Relaxed structures from a DFT study of Nb on Sb's site in Sb2Te3 (R-3m)

They can include metastable forms and reference structures, such as a clean host or a free molecule. Learned potentials proposed many of the starting structures, and made any amorphous part.

A periodic cell (NbSb19Te30, charge +2), relaxed in r2SCAN+rVV10 with forces of up to 0.16 eV/Å left:
50
Lattice="10.7161 -3.7122 0 -4.2864 2.4748 -10.3073 0 14.8487 0" pbc="T T T"
Te -2.167 6.191 -10.255
Te 2.14 6.167 -10.282
Te 6.422 6.189 -10.257
Te -0.007 9.884 -10.277
Te 4.281 9.898 -10.303
Te 0.121 2.399 -10.198
Te 4.143 2.408 -10.16
Te 2.167 13.765 -10.203
Nb 2.136 1.238 -8.5
Sb 0.05 12.323 -8.365
Sb -2.166 16.123 -8.381
Sb 6.406 1.244 -8.292
Sb -0.051 4.979 -8.309
Sb 4.286 4.954 -8.295
Sb 2.163 8.632 -8.329
Sb -2.14 8.665 -8.264
Sb 6.459 8.664 -8.318
Sb 4.287 12.315 -8.342
Te 0.148 14.937 -6.851
Te 4.089 0.075 -6.81
Te 2.09 3.505 -6.809
Te -2.178 3.729 -6.61
Te 6.408 3.721 -6.595
Te 0.011 7.406 -6.601
Te 4.307 7.43 -6.619
Te 2.134 11.137 -6.632
Te -2.118 11.189 -6.609
Te 6.419 11.185 -6.639
Te 6.416 -1.211 -3.772
Te 0.045 2.499 -3.654
Te 4.297 2.488 -3.664
Te 8.587 2.467 -3.664
Te 6.456 6.17 -3.677
Te 0.005 9.867 -3.659
Te 4.292 9.895 -3.695
Te 8.621 9.932 -3.736
Te 2.167 13.597 -3.703
Te 2.158 6.172 -3.629
Sb 8.566 -2.47 -2.087
Sb 6.438 8.627 -2.056
Sb 2.109 1.229 -1.967
Sb 6.424 1.252 -2.032
Sb 0.022 12.37 -1.968
Sb 4.284 12.373 -2.038
Sb 4.289 4.939 -1.919
Sb 0.015 5.014 -1.939
Sb 8.573 4.962 -1.929
Sb 2.134 8.689 -1.947
Te 10.698 -3.696 -0.013
Te 2.145 11.168 -0.014

A periodic cell (NbSb19Te30, net moment 2 μB), relaxed in r2SCAN+rVV10 with forces of up to 0.16 eV/Å left:
50
Lattice="10.7161 -3.7122 0 -4.2864 2.4748 -10.3073 0 14.8487 0" pbc="T T T"
Te -2.158 6.2 -10.271
Te 2.152 6.169 -10.29
Te 6.432 6.194 -10.281
Te 0 9.878 -10.296
Te 0.093 2.411 -10.227
Te 4.188 2.423 -10.218
Te 2.147 13.725 -10.248
Nb 2.129 1.232 -8.463
Sb -2.137 16.105 -8.364
Sb 6.394 1.235 -8.306
Sb 4.292 4.941 -8.281
Sb -0.049 4.952 -8.301
Sb 2.158 8.642 -8.336
Sb -2.136 8.662 -8.293
Sb 6.443 8.679 -8.34
Sb 4.295 12.344 -8.345
Sb 0.02 12.352 -8.324
Te 4.135 0.058 -6.793
Te 2.105 3.547 -6.801
Te 0.098 14.912 -6.811
Te -2.167 3.717 -6.594
Te 6.411 3.716 -6.595
Te 0.003 7.41 -6.608
Te 4.278 7.434 -6.616
Te 2.133 11.148 -6.631
Te -2.142 11.191 -6.601
Te 6.414 11.176 -6.637
Te 6.449 -1.209 -3.754
Te 4.3 2.488 -3.672
Te 8.595 2.465 -3.664
Te 6.439 6.165 -3.671
Te 0.016 9.875 -3.672
Te 4.293 9.889 -3.7
Te 8.614 9.9 -3.73
Te 2.161 13.621 -3.706
Te 0.037 2.499 -3.648
Te 2.156 6.152 -3.64
Sb 6.442 8.656 -2.067
Sb 8.579 -2.473 -2.001
Sb 2.128 1.248 -1.983
Sb 6.424 1.255 -2
Sb 0.013 12.379 -1.985
Sb 4.3 12.387 -2.04
Sb 0.006 4.995 -1.942
Sb 4.277 4.951 -1.884
Sb 8.567 4.966 -1.936
Sb 2.123 8.659 -1.946
Te -0.009 0.02 -0.032
Te 8.569 7.423 -0.001
Te 2.146 11.157 -0.015

A periodic cell (NbSb19Te30, charge -2), relaxed in r2SCAN+rVV10 with forces of up to 0.24 eV/Å left:
50
Lattice="10.7161 -3.7122 0 -4.2864 2.4748 -10.3073 0 14.8487 0" pbc="T T T"
Te -2.156 6.202 -10.274
Te 2.154 6.17 -10.288
Te 6.416 6.194 -10.273
Te 4.298 9.941 -10.296
Te 2.122 13.751 -10.256
Te 0.146 2.417 -10.236
Te 4.157 2.439 -10.18
Nb 2.124 1.25 -8.458
Sb 6.419 1.227 -8.39
Sb 2.195 8.639 -8.357
Sb 6.479 8.713 -8.377
Sb -2.109 16.11 -8.433
Sb -0.013 4.975 -8.282
Sb -2.129 8.66 -8.304
Sb 0.005 12.311 -8.328
Sb 4.279 12.372 -8.281
Sb 4.302 4.976 -8.203
Te 0.156 14.956 -6.856
Te 4.103 0.16 -6.802
Te 2.088 3.42 -6.806
Te -2.178 3.74 -6.667
Te 6.435 11.205 -6.658
Te 6.429 3.73 -6.613
Te 0.018 7.408 -6.615
Te 4.305 7.463 -6.612
Te -2.139 11.207 -6.612
Te 2.12 11.16 -6.618
Te 6.484 -1.237 -3.735
Te 4.296 2.428 -3.661
Te 6.428 6.2 -3.662
Te 0.023 9.784 -3.691
Te 4.3 9.865 -3.68
Te 8.624 9.911 -3.714
Te 2.135 13.643 -3.716
Te 0.031 2.492 -3.62
Te 8.573 2.516 -3.619
Te 2.139 6.103 -3.612
Sb 8.534 -2.452 -1.969
Sb 2.112 1.221 -1.989
Sb 6.395 1.285 -1.998
Sb 6.421 8.662 -2.045
Sb 4.306 12.332 -2.038
Sb 0.009 12.362 -2.049
Sb -0.026 4.941 -1.908
Sb 4.282 4.982 -1.875
Sb 8.539 4.973 -1.902
Sb 2.068 8.604 -1.935
Te 4.299 7.394 0.001
Te 2.169 11.143 -0.043
Te -0.012 14.821 -0.029

A periodic cell (NbSb19Te30, charge -2, net moment 2 μB), relaxed in r2SCAN+rVV10 with forces of up to 0.16 eV/Å left:
50
Lattice="10.7161 -3.7122 0 -4.2864 2.4748 -10.3073 0 14.8487 0" pbc="T T T"
Te 0.081 2.41 -10.259
Te -2.152 6.191 -10.278
Te 2.148 6.162 -10.296
Te 6.435 6.192 -10.282
Te 0.01 9.889 -10.298
Te 2.147 13.719 -10.269
Te 4.187 2.436 -10.231
Nb 2.119 1.237 -8.484
Sb 2.181 8.651 -8.352
Sb 6.47 8.697 -8.36
Sb -2.133 16.096 -8.35
Sb 6.398 1.217 -8.302
Sb 0.009 4.931 -8.298
Sb 4.298 4.947 -8.297
Sb -2.107 8.649 -8.303
Sb 0.014 12.367 -8.344
Sb 4.292 12.38 -8.337
Te 4.108 0.101 -6.778
Te 2.116 3.525 -6.78
Te 0.098 14.923 -6.81
Te -2.178 3.725 -6.604
Te 6.425 3.718 -6.623
Te 0.015 7.406 -6.617
Te 4.286 7.431 -6.637
Te -2.135 11.198 -6.622
Te 2.131 11.159 -6.643
Te 6.413 11.187 -6.634
Te 6.445 -1.236 -3.746
Te 4.303 2.498 -3.659
Te 6.443 6.164 -3.655
Te 0.017 9.858 -3.661
Te 4.295 9.863 -3.691
Te 8.605 9.906 -3.721
Te 2.169 13.633 -3.7
Te 0.038 2.483 -3.645
Te 8.602 2.477 -3.629
Te 2.141 6.154 -3.622
Sb 6.411 8.633 -2.053
Sb 8.557 -2.486 -1.981
Sb 6.417 1.241 -1.999
Sb 2.11 1.263 -1.974
Sb -0.002 12.389 -2.013
Sb 4.279 12.386 -2.015
Sb 4.256 4.939 -1.874
Sb -0.004 4.971 -1.925
Sb 8.557 4.965 -1.902
Sb 2.112 8.654 -1.944
Te -0.01 0.013 -0.037
Te 8.584 7.445 -0.004
Te 2.151 11.167 -0.022

A periodic cell (NbSb19Te30, charge +1, net moment 1 μB), relaxed in r2SCAN+rVV10 with forces of up to 0.16 eV/Å left:
50
Lattice="10.7161 -3.7122 0 -4.2864 2.4748 -10.3073 0 14.8487 0" pbc="T T T"
Te -2.17 6.198 -10.258
Te 2.143 6.173 -10.279
Te 6.433 6.188 -10.278
Te -0.002 9.88 -10.293
Te 0.11 2.41 -10.206
Te 4.159 2.424 -10.192
Te 2.152 13.736 -10.238
Nb 2.137 1.243 -8.487
Sb 4.279 12.33 -8.359
Sb -2.15 16.109 -8.388
Sb 6.393 1.251 -8.315
Sb 4.284 4.949 -8.275
Sb -0.043 4.972 -8.294
Sb 2.157 8.641 -8.323
Sb -2.135 8.679 -8.273
Sb 6.453 8.664 -8.317
Sb 0.035 12.357 -8.346
Te 4.103 0.07 -6.799
Te 2.097 3.529 -6.801
Te 0.135 14.929 -6.822
Te 6.417 11.183 -6.653
Te -2.181 3.724 -6.623
Te 6.409 3.719 -6.598
Te 0.003 7.419 -6.592
Te 4.289 7.441 -6.603
Te -2.137 11.201 -6.591
Te 2.137 11.153 -6.63
Te 6.431 -1.209 -3.759
Te 0.047 2.501 -3.656
Te 4.296 2.479 -3.659
Te 8.586 2.463 -3.664
Te 6.442 6.164 -3.667
Te 0.009 9.863 -3.671
Te 4.302 9.885 -3.699
Te 8.624 9.906 -3.734
Te 2.161 13.607 -3.706
Te 2.152 6.146 -3.636
Sb 6.448 8.641 -2.051
Sb 8.575 -2.468 -2.047
Sb 2.118 1.234 -1.983
Sb 6.428 1.254 -2.026
Sb 2.131 8.659 -1.951
Sb 0.017 12.366 -1.982
Sb 4.289 12.358 -2.041
Sb 0.02 5 -1.941
Sb 4.293 4.96 -1.885
Sb 8.571 4.96 -1.936
Te 10.703 -3.702 -0.016
Te 8.569 7.419 0.001
Te 2.15 11.15 -0.017

A periodic cell (NbSb37Te57, charge +2), relaxed in r2SCAN+rVV10:
95
Lattice="-4.2864 9.8991 -10.3073 -15.0026 3.7122 0 -4.2864 12.3739 10.3073" pbc="T T T"
Te -4.291 9.892 -10.299
Sb -17.147 12.36 -8.306
Sb -12.874 12.354 -8.317
Sb -8.576 12.354 -8.314
Te -4.287 7.417 -6.614
Te -15.006 11.12 -6.615
Te -10.72 11.121 -6.612
Te -6.426 11.125 -6.611
Te -17.146 14.842 -6.619
Te -12.845 14.841 -6.636
Te -8.572 14.828 -6.617
Te -10.723 6.176 -3.663
Te -6.444 6.201 -3.655
Te -17.143 9.915 -3.661
Te -12.854 9.887 -3.654
Te -8.557 9.873 -3.658
Te -4.292 9.887 -3.688
Te -15.007 13.585 -3.662
Te -10.702 13.593 -3.652
Te -6.406 13.598 -3.662
Te -17.168 17.307 -3.661
Te -12.878 17.31 -3.662
Te -8.577 17.317 -3.677
Sb -12.868 4.939 -1.981
Sb -4.293 4.906 -1.994
Sb -6.444 8.646 -1.99
Sb -14.993 8.654 -1.96
Sb -17.151 12.369 -1.998
Sb -8.603 12.385 -2.002
Sb -19.299 16.081 -1.988
Sb -14.977 16.104 -1.995
Sb -10.688 16.111 -1.954
Sb -6.412 16.101 -1.951
Sb -12.85 19.828 -1.968
Sb -8.558 19.792 -1.977
Sb -8.599 4.939 -1.94
Sb -10.725 8.637 -1.946
Sb -12.881 12.343 -1.925
Sb -17.17 19.804 -1.949
Te -10.72 3.703 0.014
Te -6.43 3.713 0.027
Te -2.149 3.71 0.021
Te -12.86 7.417 0.007
Te -8.574 7.419 0.019
Te -15.004 11.13 0.006
Te -10.71 11.129 0.024
Te -12.867 14.836 0.027
Te -8.573 14.835 0.024
Te -19.298 18.553 -0.002
Te -15.015 18.552 0.018
Te -10.724 18.554 0.01
Te -21.442 22.269 0.003
Te -17.155 22.272 0.002
Te -12.867 22.269 0.016
Te -4.291 7.592 0.147
Te -6.288 11.04 0.149
Te -17.3 14.758 0.139
Nb -4.287 9.896 1.813
Sb -6.434 6.149 1.973
Sb -15.009 6.162 1.983
Sb -10.726 6.178 1.974
Sb -17.168 9.858 1.98
Sb -12.88 9.902 1.971
Sb -8.603 9.901 1.991
Sb -14.991 13.633 1.976
Sb -10.721 13.617 1.994
Sb -6.459 13.604 1.983
Sb -17.117 17.324 1.974
Sb -12.848 17.332 1.99
Sb -8.586 17.327 1.98
Sb -19.297 21.017 1.98
Sb -14.991 21.038 1.989
Sb -10.716 21.036 1.994
Te -6.25 8.763 3.471
Te -17.336 12.467 3.468
Te -19.298 15.873 3.47
Te -15.028 8.663 3.665
Te -10.722 8.673 3.675
Te -12.89 12.389 3.674
Te -8.591 12.378 3.694
Te -15.001 16.092 3.684
Te -10.719 16.096 3.691
Te -6.437 16.064 3.668
Te -17.151 19.769 3.667
Te -12.86 19.802 3.693
Te -15.014 11.133 6.644
Te -10.725 11.135 6.642
Te -6.432 11.134 6.626
Te -17.167 14.837 6.619
Te -12.865 14.85 6.644
Te -19.301 18.551 6.638
Te -8.579 14.864 6.653
Sb -15.012 13.613 8.328
Sb -6.403 13.594 8.342
Sb -10.746 13.589 8.353

A periodic cell (NbSb37Te57, net moment 2 μB), relaxed in r2SCAN+rVV10:
95
Lattice="-4.2864 9.8991 -10.3073 -15.0026 3.7122 0 -4.2864 12.3739 10.3073" pbc="T T T"
Te -4.292 9.891 -10.298
Sb -17.147 12.364 -8.31
Sb -12.864 12.371 -8.322
Sb -8.581 12.364 -8.323
Te -4.295 7.416 -6.618
Te -15.007 11.133 -6.613
Te -10.719 11.127 -6.622
Te -6.436 11.129 -6.618
Te -17.154 14.842 -6.614
Te -12.862 14.847 -6.612
Te -8.573 14.841 -6.609
Te -10.716 6.18 -3.661
Te -6.435 6.193 -3.654
Te -17.154 9.898 -3.661
Te -12.864 9.89 -3.661
Te -8.562 9.882 -3.65
Te -4.287 9.888 -3.659
Te -15.002 13.594 -3.654
Te -10.701 13.593 -3.653
Te -6.42 13.601 -3.655
Te -17.158 17.307 -3.656
Te -12.874 17.305 -3.66
Te -8.586 17.318 -3.67
Sb -12.868 4.94 -1.976
Sb -4.288 4.922 -1.987
Sb -15.008 8.648 -1.968
Sb -6.426 8.65 -1.954
Sb -8.597 12.381 -1.992
Sb -19.286 16.078 -1.953
Sb -14.983 16.088 -1.994
Sb -6.437 16.091 -1.954
Sb -17.157 19.801 -1.955
Sb -12.888 19.801 -1.958
Sb -8.587 19.79 -1.981
Sb -8.582 4.943 -1.943
Sb -10.722 8.65 -1.949
Sb -12.869 12.347 -1.929
Sb -17.149 12.373 -1.945
Sb -10.709 16.085 -1.928
Te -10.722 3.705 0.016
Te -6.433 3.696 0.006
Te -2.149 3.7 0.008
Te -12.862 7.416 0.01
Te -8.578 7.418 0.02
Te -15.005 11.129 0.007
Te -10.72 11.128 0.015
Te -12.856 14.837 0.016
Te -8.581 14.839 0.016
Te -19.299 18.557 0.012
Te -15.006 18.557 0
Te -10.726 18.555 0.012
Te -21.441 22.269 0.012
Te -17.157 22.269 0.01
Te -12.866 22.267 0.015
Te -4.296 7.543 0.107
Te -6.322 11.059 0.114
Te -17.268 14.773 0.111
Nb -4.314 9.886 1.86
Sb -15.011 6.174 1.984
Sb -10.722 6.182 1.986
Sb -6.44 6.182 2.009
Sb -17.167 9.879 1.985
Sb -12.869 9.896 1.985
Sb -8.575 9.888 2.007
Sb -15.017 13.61 1.997
Sb -10.722 13.602 1.993
Sb -6.435 13.595 2.001
Sb -17.163 17.313 1.999
Sb -12.875 17.317 1.984
Sb -8.589 17.318 1.979
Sb -19.303 21.026 1.989
Sb -15.014 21.021 1.981
Sb -10.725 21.032 1.99
Te -6.308 8.72 3.534
Te -17.298 12.44 3.498
Te -19.294 15.917 3.521
Te -15.021 8.659 3.68
Te -10.723 8.661 3.689
Te -12.876 12.371 3.692
Te -8.577 12.363 3.706
Te -15.016 16.082 3.696
Te -10.729 16.086 3.687
Te -6.44 16.073 3.685
Te -17.16 19.786 3.691
Te -12.869 19.793 3.685
Te -15.019 11.13 6.646
Te -10.727 11.132 6.64
Te -6.437 11.128 6.633
Te -17.162 14.838 6.625
Te -12.865 14.846 6.646
Te -19.294 18.545 6.64
Te -8.576 14.86 6.655
Sb -15.017 13.608 8.332
Sb -10.734 13.616 8.368
Sb -6.42 13.59 8.354

A periodic cell (NbSb37Te57, charge +1, net moment 1 μB), relaxed in r2SCAN+rVV10:
95
Lattice="-4.2864 9.8991 -10.3073 -15.0026 3.7122 0 -4.2864 12.3739 10.3073" pbc="T T T"
Sb -17.146 12.372 -8.315
Sb -12.87 12.363 -8.322
Sb -8.574 12.364 -8.327
Te -4.289 7.421 -6.624
Te -15.003 11.137 -6.617
Te -10.719 11.128 -6.624
Te -6.431 11.131 -6.622
Te -12.847 14.849 -6.636
Te -8.571 14.836 -6.621
Te -17.149 14.85 -6.624
Te -10.721 6.177 -3.665
Te -6.438 6.192 -3.665
Te -17.147 9.915 -3.665
Te -12.86 9.888 -3.66
Te -8.568 9.884 -3.661
Te -4.294 9.886 -3.678
Te -15.007 13.588 -3.664
Te -10.707 13.591 -3.653
Te -6.41 13.602 -3.662
Te -17.168 17.316 -3.661
Te -12.879 17.308 -3.66
Te -8.587 17.315 -3.672
Sb -12.87 4.939 -1.979
Sb -8.588 4.946 -1.951
Sb -4.299 4.914 -1.998
Sb -14.998 8.647 -1.96
Sb -10.724 8.647 -1.957
Sb -6.44 8.65 -1.966
Sb -17.151 12.363 -1.991
Sb -8.606 12.381 -1.999
Sb -19.303 16.087 -1.984
Sb -14.968 16.108 -1.999
Sb -6.43 16.105 -1.953
Sb -17.172 19.808 -1.952
Sb -12.859 19.816 -1.96
Sb -8.58 19.796 -1.981
Sb -12.878 12.346 -1.93
Sb -10.688 16.087 -1.928
Te -10.72 3.71 0.01
Te -6.429 3.713 0.016
Te -2.152 3.697 -0.003
Te -12.862 7.419 0.006
Te -8.576 7.423 0.016
Te -15.004 11.13 0.008
Te -10.713 11.13 0.016
Te -12.868 14.835 0.02
Te -8.582 14.841 0.006
Te -19.304 18.56 0.009
Te -15.021 18.553 0.013
Te -10.729 18.551 0.009
Te -21.444 22.272 0.006
Te -17.158 22.275 0.005
Te -12.869 22.265 0.012
Te -8.58 22.266 0.006
Te -4.287 7.564 0.121
Te -6.312 11.06 0.125
Te -17.295 14.761 0.134
Nb -4.287 9.896 1.804
Sb -15.014 6.179 1.976
Sb -10.722 6.184 1.977
Sb -6.426 6.171 1.975
Sb -17.157 9.885 1.991
Sb -12.877 9.897 1.977
Sb -8.587 9.905 1.986
Sb -15.007 13.614 1.994
Sb -10.714 13.616 1.985
Sb -6.429 13.604 2
Sb -17.149 17.322 1.988
Sb -12.866 17.326 1.983
Sb -8.582 17.318 1.981
Sb -19.305 21.027 1.986
Sb -15 21.036 1.982
Sb -10.721 21.033 1.989
Te -6.269 8.756 3.493
Te -17.316 12.45 3.493
Te -19.305 15.897 3.508
Te -15.011 8.663 3.681
Te -10.714 8.673 3.676
Te -12.882 12.385 3.675
Te -8.585 12.376 3.694
Te -15.011 16.086 3.69
Te -10.724 16.091 3.684
Te -6.431 16.081 3.688
Te -17.156 19.781 3.674
Te -12.866 19.799 3.687
Te -15.022 11.142 6.641
Te -10.729 11.134 6.644
Te -6.442 11.124 6.631
Te -17.169 14.84 6.619
Te -12.868 14.85 6.644
Te -19.303 18.552 6.64
Te -8.581 14.863 6.651
Sb -15.02 13.616 8.331
Sb -10.747 13.595 8.357
Sb -6.418 13.606 8.357

A periodic cell (NbSb19Te30, charge +2), relaxed in HSE06:
50
Lattice="10.7161 -3.7122 0 -4.2864 2.4748 -10.3073 0 14.8487 0" pbc="T T T"
Te -2.159 6.186 -10.259
Te 2.14 6.17 -10.285
Te 6.416 6.184 -10.265
Te -0.01 9.895 -10.274
Te 4.284 9.904 -10.298
Te 0.135 2.392 -10.186
Te 2.168 13.779 -10.191
Te 4.126 2.4 -10.144
Nb 2.134 1.226 -8.549
Sb 0.061 12.325 -8.369
Sb 4.28 12.324 -8.35
Sb -2.159 16.129 -8.396
Sb 6.4 1.243 -8.302
Sb 4.284 4.946 -8.297
Sb -0.052 4.972 -8.317
Sb 2.161 8.626 -8.347
Sb -2.134 8.663 -8.287
Sb 6.462 8.658 -8.333
Te 4.067 0.094 -6.863
Te 2.091 3.484 -6.874
Te 0.176 14.954 -6.905
Te 4.308 7.434 -6.663
Te 2.139 11.134 -6.67
Te -2.114 11.18 -6.654
Te 6.414 11.181 -6.692
Te -2.184 3.727 -6.648
Te 6.416 3.72 -6.635
Te 0.004 7.408 -6.641
Te 6.426 -1.22 -3.732
Te 4.285 9.901 -3.658
Te 8.606 9.928 -3.681
Te 2.176 13.588 -3.66
Te 0.04 2.49 -3.605
Te 4.307 2.495 -3.617
Te 8.583 2.465 -3.626
Te 2.146 6.175 -3.579
Te 6.458 6.191 -3.632
Te 0.004 9.868 -3.622
Sb 8.564 -2.475 -2.071
Sb 2.104 1.229 -1.962
Sb 6.422 1.249 -2.024
Sb 6.43 8.626 -2.038
Sb 4.285 12.374 -2.023
Sb 4.289 4.947 -1.896
Sb 0.019 5.024 -1.931
Sb 8.578 4.965 -1.912
Sb 2.129 8.699 -1.933
Sb 0.029 12.365 -1.948
Te 10.705 -3.703 -0.008
Te 2.143 11.163 -0.016

A periodic cell (NbSb19Te30, charge +1, net moment 1 μB), relaxed in HSE06:
50
Lattice="10.7161 -3.7122 0 -4.2864 2.4748 -10.3073 0 14.8487 0" pbc="T T T"
Te -2.163 6.194 -10.265
Te 2.142 6.177 -10.287
Te 6.432 6.189 -10.291
Te -0.006 9.883 -10.297
Te 4.283 9.897 -10.304
Te 0.128 2.401 -10.192
Te 4.147 2.414 -10.178
Te 2.152 13.752 -10.225
Nb 2.139 1.237 -8.537
Sb 4.276 12.336 -8.37
Sb 0.038 12.37 -8.35
Sb -2.141 16.108 -8.395
Sb 6.388 1.244 -8.324
Sb 4.282 4.941 -8.284
Sb -0.039 4.962 -8.301
Sb 2.155 8.64 -8.34
Sb -2.132 8.676 -8.3
Sb 6.453 8.659 -8.327
Te 4.081 0.081 -6.855
Te 2.108 3.519 -6.863
Te 0.155 14.932 -6.875
Te -2.18 3.719 -6.656
Te 2.138 11.156 -6.671
Te 6.41 11.172 -6.698
Te 6.412 3.718 -6.64
Te -0.005 7.423 -6.634
Te 4.288 7.444 -6.644
Te -2.134 11.19 -6.637
Te 6.445 -1.218 -3.709
Te 4.292 9.893 -3.66
Te 8.607 9.902 -3.679
Te 2.165 13.594 -3.664
Te 0.043 2.489 -3.609
Te 4.307 2.485 -3.614
Te 8.583 2.463 -3.628
Te 2.143 6.162 -3.588
Te 6.447 6.179 -3.626
Te 0.006 9.866 -3.632
Sb 8.574 -2.475 -2.017
Sb 2.116 1.235 -1.983
Sb 6.427 1.253 -2.02
Sb 6.441 8.64 -2.035
Sb 0.017 12.365 -1.966
Sb 4.289 12.359 -2.021
Sb 0.027 5.011 -1.934
Sb 4.294 4.971 -1.862
Sb 8.574 4.961 -1.919
Sb 2.125 8.671 -1.933
Te -0.006 0.003 -0.012
Te 2.144 11.15 -0.016

A periodic cell (NbSb19Te30, net moment 2 μB), relaxed in HSE06:
50
Lattice="10.7161 -3.7122 0 -4.2864 2.4748 -10.3073 0 14.8487 0" pbc="T T T"
Te -2.149 6.199 -10.282
Te 2.148 6.177 -10.3
Te -4.282 9.906 -10.3
Te -0.004 9.881 -10.3
Te 0.105 2.407 -10.22
Te 4.181 2.416 -10.211
Te 2.146 13.739 -10.239
Nb 2.132 1.225 -8.522
Sb 2.152 8.644 -8.352
Sb 4.288 12.358 -8.357
Sb -2.116 16.089 -8.36
Sb 6.38 1.228 -8.312
Sb -0.042 4.936 -8.308
Sb 4.281 4.929 -8.297
Sb -2.133 8.666 -8.319
Sb 6.446 8.671 -8.345
Sb 0.021 12.37 -8.332
Te 2.121 3.531 -6.862
Te 0.111 14.912 -6.853
Te 4.123 0.08 -6.837
Te -0.01 7.419 -6.652
Te 4.275 7.432 -6.663
Te 2.133 11.156 -6.672
Te 6.403 11.161 -6.683
Te -2.164 3.709 -6.626
Te 6.409 3.717 -6.639
Te -2.14 11.179 -6.644
Te 6.453 -1.221 -3.697
Te 4.29 9.897 -3.66
Te 8.598 9.901 -3.674
Te 2.167 13.606 -3.657
Te 0.036 2.489 -3.605
Te 4.313 2.486 -3.617
Te 8.593 2.465 -3.633
Te 2.14 6.17 -3.593
Te 6.447 6.181 -3.63
Te 0.017 9.879 -3.633
Sb 6.438 8.653 -2.052
Sb 8.585 -2.471 -1.967
Sb 2.127 1.249 -1.978
Sb 6.432 1.249 -1.985
Sb 0.007 12.379 -1.969
Sb 4.301 12.386 -2.018
Sb 0.007 5.005 -1.941
Sb 4.27 4.96 -1.868
Sb 8.57 4.964 -1.925
Sb 2.123 8.673 -1.931
Te -0.006 0.014 -0.028
Te 8.573 7.422 0.001
Te 2.138 11.154 -0.013

A periodic cell (NbSb19Te30, charge -2), relaxed in HSE06:
50
Lattice="10.7161 -3.7122 0 -4.2864 2.4748 -10.3073 0 14.8487 0" pbc="T T T"
Te -2.156 6.197 -10.276
Te 2.152 6.164 -10.303
Te 6.414 6.194 -10.289
Te 4.304 9.937 -10.286
Te 2.121 13.765 -10.256
Te 0.148 2.409 -10.232
Te 4.151 2.425 -10.177
Nb 2.12 1.249 -8.505
Sb 6.408 1.212 -8.4
Sb 2.198 8.639 -8.384
Sb 6.488 8.713 -8.399
Sb -2.091 16.111 -8.445
Sb -0.01 4.953 -8.287
Sb -2.126 8.652 -8.326
Sb 0.012 12.322 -8.336
Sb 4.287 12.38 -8.292
Sb 4.31 4.971 -8.219
Te 4.082 0.166 -6.858
Te 2.11 3.42 -6.877
Te 0.177 14.955 -6.919
Te -2.178 3.73 -6.7
Te 6.43 3.729 -6.662
Te 0.006 7.412 -6.666
Te 4.307 7.453 -6.666
Te -2.123 11.199 -6.663
Te 2.129 11.155 -6.666
Te 6.43 11.196 -6.707
Te 6.492 -1.262 -3.682
Te 8.6 9.92 -3.656
Te 2.146 13.627 -3.663
Te 4.316 2.431 -3.613
Te 0.027 2.492 -3.565
Te 8.568 2.521 -3.586
Te 6.43 6.215 -3.609
Te 0.018 9.801 -3.641
Te 4.288 9.864 -3.626
Te 2.113 6.122 -3.54
Sb 2.113 1.23 -1.994
Sb 6.4 1.27 -1.997
Sb 6.41 8.666 -2.032
Sb 4.317 12.335 -1.993
Sb 0.006 12.383 -2.032
Sb 8.529 -2.454 -1.927
Sb -0.038 4.95 -1.892
Sb 8.536 4.976 -1.883
Sb 2.048 8.616 -1.913
Sb 4.273 4.991 -1.848
Te 4.295 7.395 -0.003
Te 2.166 11.144 -0.039
Te -0.002 14.828 -0.029

A periodic cell (NbSb19Te30, charge -2, net moment 2 μB), relaxed in HSE06:
50
Lattice="10.7161 -3.7122 0 -4.2864 2.4748 -10.3073 0 14.8487 0" pbc="T T T"
Te 0.085 2.406 -10.256
Te -2.15 6.199 -10.292
Te 2.147 6.168 -10.303
Te 6.434 6.194 -10.293
Te 0.009 9.889 -10.302
Te 4.299 9.91 -10.304
Te 2.149 13.725 -10.269
Te 4.186 2.431 -10.231
Nb 2.124 1.232 -8.521
Sb 2.178 8.654 -8.364
Sb 6.47 8.689 -8.366
Sb -2.112 16.078 -8.35
Sb 6.387 1.202 -8.309
Sb 0.024 4.916 -8.303
Sb 4.285 4.935 -8.31
Sb -2.11 8.649 -8.33
Sb 0.016 12.384 -8.341
Sb 4.292 12.403 -8.34
Te 0.09 14.914 -6.855
Te 4.13 0.096 -6.82
Te 2.128 3.549 -6.844
Te 6.42 3.714 -6.671
Te 0.004 7.418 -6.67
Te 4.283 7.435 -6.687
Te -2.133 11.182 -6.662
Te 2.137 11.166 -6.682
Te 6.41 11.171 -6.681
Te -2.164 3.713 -6.645
Te 6.447 -1.239 -3.692
Te 4.293 9.863 -3.653
Te 8.592 9.898 -3.669
Te 0.03 2.48 -3.605
Te 4.307 2.488 -3.608
Te 8.589 2.477 -3.609
Te 2.133 6.164 -3.568
Te 6.45 6.177 -3.617
Te 0.025 9.87 -3.622
Te 2.16 13.627 -3.645
Sb 8.548 -2.484 -1.95
Sb 6.421 1.234 -1.976
Sb 2.109 1.266 -1.966
Sb 6.411 8.639 -2.038
Sb -0.011 12.394 -1.991
Sb 4.292 12.392 -1.99
Sb 4.249 4.941 -1.862
Sb -0.011 4.981 -1.928
Sb 8.564 4.966 -1.9
Sb 2.111 8.659 -1.928
Te -0.009 0.015 -0.037
Te 2.147 11.16 -0.017
